We ran r²SCAN on Pd2Ti4N3 (P-3m1) and found that its formation enthalpy is -1.47 eV per atom.
When the (10-10) surface of RaCu2TiS4 (P3121) is calculated with r2SCAN+rVV10 (remark: about 1.2 eV more on a face of like energy), the semilocal EA is 2.76 eV and the E_vac − E_VBM (semilocal DFT) is 4.07 eV.
We ran r²SCAN on CaSiO3 (I4/mcm) and found that its magnetization M is 0.00 μB/atom.
We ran HSE on Zn3WN4 (Pnma) and found that its theoretical minimum vertical gap between the valence and conduction bands is 3.66 eV, its theoretical band gap with SOC is 3.56 eV, its mass density is 7.13 g/cm³ and its signed distance to the hull of all other phases (positive above) is 34 meV atom⁻¹. Experimentally, Zn3WN4 (Pmn21) has a band gap of 4.0 eV (powder, diffuse reflectance).
We ran GGA-PBEsol on Nb6O (Fddd) and found that its bulk modulus is 204 GPa.
We ran r2SCAN+rVV10 on α-BaAl2Ge2 and found that its cell volume per atom is 23.9 Å^3/atom. When it is measured, the volume is 23.98 Å³/atom (diffraction).
We ran r2SCAN+rVV10 on CsHf8N10 (P21/m) and found that its cell volume per atom is 14.4 Å^3/atom.
When Li2HgZn2SnS6 (P-4) is calculated with HSE, the theoretical electronic band gap is 2.63 eV.
When BaPbAl4O2(BO3)4 (P-1) is calculated with DD-RSH-CAM, the theoretical DD-RSH-CAM band gap is 7.42 eV.
We ran r²SCAN on CrCoAs (P-62m) and found that its magnetization M is 1.42 μB/atom.
We ran r²SCAN on Sm2RhCu (P21/m) (remark: 4f moments left out) and found that its magnetization M is 0.00 μB/atom.
We ran r2SCAN+rVV10 on CuGaGe2P4 (I-4) and found that its modulus of elasticity in shear is 60 GPa and its Young modulus is 149 GPa.
We ran r²SCAN on chalcopyrite InGaP2 and found that its formation enthalpy is -0.43 eV per atom.
We ran HSE on Sn28O41Se (P1) and found that its theoretical band gap with SOC is 3.24 eV.
When the (10-11) facet of (XeF2)(TeF6) (R-3) is calculated with r2SCAN+rVV10, the E_surf is 0.09 J/m².
We ran r2SCAN+D4 on BiICl4 (C2/c) and found that its sliding barrier ΔE_slide is 1.73 meV Å⁻².
We ran r²SCAN on the (010) surface of ZnSi3C2N2 (Pmn21) and found that its E_surf is 1.61 J/m².
When Li4MgZr3N6 (P3m1) is calculated with r²SCAN, the magnetization M is 0.00 μB/atom.
When Ni5PdBe4Zn3 (I4mm) is calculated with r²SCAN, the mass density is 7.79 g/cm³, the signed distance to the hull of all other phases (positive above) is 69 meV atom⁻¹, the cohesion energy is 3.97 eV per atom and the density of states at the Fermi level is 0.37 per eV per atom.
When Y4GaTe3 (P2/c) is calculated with GGA-PBEsol, the mass density is 6.09 g/cm³, the signed distance to the hull of all other phases (positive above) is 10 meV atom⁻¹ and the density of states at the Fermi level is 0.32 per eV per atom.
We ran r2SCAN+U on Mn2Cr5SbO12 (P-3m1) and found that its largest site-resolved magnetic moment is 4.02 μ_B, its magnetic polarization J is 0.27 T and its E(lowest non-FM order) − E(FM) is -25 meV per magnetic atom.
We ran r2SCAN+rVV10 on the (010) surface of MgBeSi2N4 (Pc) and found that its E_vac − E_VBM is 4.97 eV.
We ran r2SCAN+rVV10 on the Na7Mg8CdOF23 (010) surface (Pm) (alternative slab cut) and found that its E_surf is 0.77 J/m².
When the KBiTeO6 (0001) surface (P312) is calculated with r²SCAN, the E_vac − E_VBM is 5.93 eV.
We ran r²SCAN on LaWSbO6 (Pna21) and found that its cell volume per atom is 15.4 Å^3/atom.
We ran r²SCAN on CsKIn2F6 (Pc) and found that its magnetization M is 0.00 μB/atom.
When BiSbO3 (P21/c) is calculated with r²SCAN, the bulk modulus is 30 GPa.
We ran r²SCAN on CuTi3N2 (P6_3/mmc) and found that its magnetization M is 0.00 μB/atom.
When Zr3TeO8 (P1) is calculated with r²SCAN, the formation enthalpy is -3.03 eV per atom.
We ran HSE on CaCe2UO8 (I4/mmm) and found that its theoretical minimum vertical gap between the valence and conduction bands is 3.42 eV, its mass density is 7.52 g/cm³ and its signed distance to the hull of all other phases (positive above) is 59 meV atom⁻¹.
We ran the RPA on the rivals' mixture (on r2SCAN's orbitals) on Hf5Si3 (P6_3/mcm) and found that its energy above the mixture of competing phases (RPA) is 34 meV atom⁻¹.
We ran r2SCAN+rVV10 on CoTe (P4/nmm) and found that its largest site-resolved magnetic moment is 1.57 μ_B, its magnetic polarization J is 0.00 T, its modulus of the electron spin polarization P(EF) is 0.00 % and its E(lowest non-FM order) − E(FM) is -23 meV per magnetic atom.